Computed values

HfMn2 in P63/mmc by DFT (r2SCAN) -> E_form -0.19 eV atom⁻¹ [experiment: formation enthalpy -61 kJ/mol (give or take 0.021, by direct synthesis calorimetry)]
Ca2VO3 in #164 by r²SCAN+U -> E_form -2.90 eV atom⁻¹
CuAlSeS in #24 by HSE06+D3 -> E_form -0.85 eV atom⁻¹
Ca7CrV8O16 in P1 by hybrid DFT (HSE06) -> E_form -2.65 eV atom⁻¹